Calculated properties

r2SCAN+U+rVV10 run on tetragonal CrNbO₅ (P4/nmm) finished: largest atomic moment = 0.84 μB, magnetisation = 0.13 T, size of the spin polarisation at Fermi level = 100 %, lead of parallel spins over the best other order = 10 meV per magnetic atom
r2SCAN run on monoclinic RuNb₂O₅ (C2/m) (remark: the magnetic order is undecided) finished: largest atomic moment = 0.05 μB, magnetisation = 0.00 T, size of the spin polarisation at Fermi level = 0.00 %, lead of parallel spins over the best other order = 0.0 meV per magnetic atom
r2SCAN+U run on monoclinic AlV₂O₅ (C2/c) finished: largest atomic moment = 1.37 μB, magnetisation = 0.00 T, lead of parallel spins over the best other order = -6.8 meV per magnetic atom
r2SCAN run on rhombohedral NiZrN₂ (R-3m) finished: largest atomic moment = 1.48 μB, magnetisation = 0.00 T, lead of parallel spins over the best other order = -32.7 meV per magnetic atom
r2SCAN+U run on monoclinic Ba₂MnF₇ (C2/c) (remark: the magnetic order is undecided) finished: largest atomic moment = 3.26 μB, magnetisation = 0.30 T, lead of parallel spins over the best other order = 0.0 meV per magnetic atom
r2SCAN run on Mn2ReO6 (P-31m) finished: largest atomic moment = 3.14 μB, magnetisation = 0.00 T, size of the spin polarisation at Fermi level = 0.00 %, lead of parallel spins over the best other order = -147.1 meV per magnetic atom
r2SCAN run on monoclinic Ba₂MnAlN₃ (C2/c) finished: largest atomic moment = 3.21 μB, magnetisation = 0.00 T, lead of parallel spins over the best other order = -103 meV per magnetic atom
r2SCAN run on triclinic Cs₄NaPbNS₃ (P-1) (remark: the magnetic order is undecided) finished: largest atomic moment = 0.13 μB, magnetisation = 0.02 T
r2SCAN run on BaMn2P2 (I4/mmm) finished: largest atomic moment = 3.70 μB, magnetisation = 0.00 T; vs lab value: ordered moment 4.2 μB (ThCr2Si2-type tetragonal, powder, for Mn, neutron diffraction)
r2SCAN+rVV10 run on CuAuSeO4 (Imma) finished: largest atomic moment = 0.53 μB, magnetisation = 0.00 T, size of the spin polarisation at Fermi level = 0.00 %, lead of parallel spins over the best other order = -56 meV per magnetic atom
r2SCAN run on Mg2MnNi3 (R-3m) finished: largest atomic moment = 3.52 μB, magnetisation = 0.61 T, size of the spin polarisation at Fermi level = 1 %, lead of parallel spins over the best other order = 67 meV per magnetic atom
r2SCAN run on cubic MnCoAs (F-43m) finished: largest atomic moment = 3.45 μB, magnetisation = 0.82 T, size of the spin polarisation at Fermi level = 98 %, lead of parallel spins over the best other order = 106 meV per magnetic atom
r2SCAN run on tetragonal V₇Mn₅C₄ (P4/mmm) finished: largest atomic moment = 2.62 μB, magnetisation = 0.51 T, size of the spin polarisation at Fermi level = 33 %
r2SCAN run on monoclinic Cu₄MgO₅ (C2/c) finished: largest atomic moment = 0.60 μB, magnetisation = 0.00 T, lead of parallel spins over the best other order = -79 meV per magnetic atom
r2SCAN+rVV10 run on trigonal Ti₂TaS₅ (P3m1) (remark: the magnetic order is undecided) finished: largest atomic moment = 0.61 μB, magnetisation = 0.02 T, size of the spin polarisation at Fermi level = 15 %, lead of parallel spins over the best other order = -5 meV per magnetic atom
r2SCAN run on monoclinic PdInF₅ (P2₁) finished: largest atomic moment = 1.39 μB, magnetisation = 0.00 T, lead of parallel spins over the best other order = -44 meV per magnetic atom
r2SCAN run on Nb2ReN3 (P-62m) (remark: the magnetic order is undecided) finished: largest atomic moment = 0.18 μB, magnetisation = 0.00 T, size of the spin polarisation at Fermi level = 0.00 %, lead of parallel spins over the best other order = -1.8 meV per magnetic atom
r2SCAN run on rhombohedral Ni₄Pt₃ (R-3m) finished: largest atomic moment = 1.02 μB, magnetisation = 0.53 T, size of the spin polarisation at Fermi level = 61 %, lead of parallel spins over the best other order = 26 meV per magnetic atom
r2SCAN+rVV10 run on MnWSiS6 (P3m1) finished: largest atomic moment = 2.82 μB, magnetisation = 0.00 T, lead of parallel spins over the best other order = -27 meV per magnetic atom
r2SCAN+rVV10 run on hexagonal FeScSe₃ (P-6m2) finished: largest atomic moment = 3.21 μB, magnetisation = 0.00 T, size of the spin polarisation at Fermi level = 0.00 %, lead of parallel spins over the best other order = -251 meV per magnetic atom
r2SCAN+rVV10 run on Cr2InAs3 (P-3m1) finished: largest atomic moment = 3.02 μB, magnetisation = 0.00 T, size of the spin polarisation at Fermi level = 0.00 %, lead of parallel spins over the best other order = -45 meV per magnetic atom
r2SCAN run on monoclinic CoGaB (C2/m) finished: largest atomic moment = 0.64 μB, magnetisation = 0.00 T, size of the spin polarisation at Fermi level = 0.00 %
r2SCAN+rVV10 run on NbNi3Se5 (P3m1) (remark: the magnetic order is undecided) finished: largest atomic moment = 1.06 μB, magnetisation = 0.00 T, size of the spin polarisation at Fermi level = 0.00 %
r2SCAN run on orthorhombic Ir₂AsO₅ (Pnma) finished: largest atomic moment = 0.20 μB, magnetisation = 0.00 T, size of the spin polarisation at Fermi level = 0.00 %, lead of parallel spins over the best other order = -5 meV per magnetic atom